{"compound": "CoNi2Si6", "space_group": "P-3m1", "system": "(0001)-plane biaxial strain: -1.5%", "method": "revPBE", "average DOS within approximately ±0.2 eV of the Fermi level [states/eV per atom]": 0.204, "average of the two in-plane principal stresses (tension taken as positive) [GPa]": -4.708}
{"compound": "CO6Si2", "space_group": "C2", "method": "r2SCAN", "ρ [g/cm³]": 2.946, "nearest-neighbor distance averaged over all atoms [angstrom]": 1.483, "unit-cell parameter a [angstrom]": 7.556, "b-axis length [angstrom]": 4.822, "unit-cell parameter c [angstrom]": 5.081, "interaxial angle β in the conventional cell [deg]": 91.04}
{"compound": "PaN", "space_group": "P63/mmc", "method": "PBEsol", "average DOS within approximately ±0.2 eV of the Fermi level [states/eV per atom]": 1.046, "Voigt–Reuss–Hill shear modulus [GPa]": 63.67, "isotropic Young's modulus in the Voigt–Reuss–Hill (VRH) scheme [GPa]": 173.1, "total energy with respect to the NaCl-type structure [meV atom⁻¹]": 487.9, "Poisson's ratio (Hill)": 0.359, "v_L (polycrystal) [km/s]": 4.604}
{"compound": "CsCl-type IRb", "space_group": "Pm-3m", "method": "PBEsol", "static k value": 8.1, "experimental value": "IRb (Fm-3m): static permittivity 4.55 (4.2 K)"}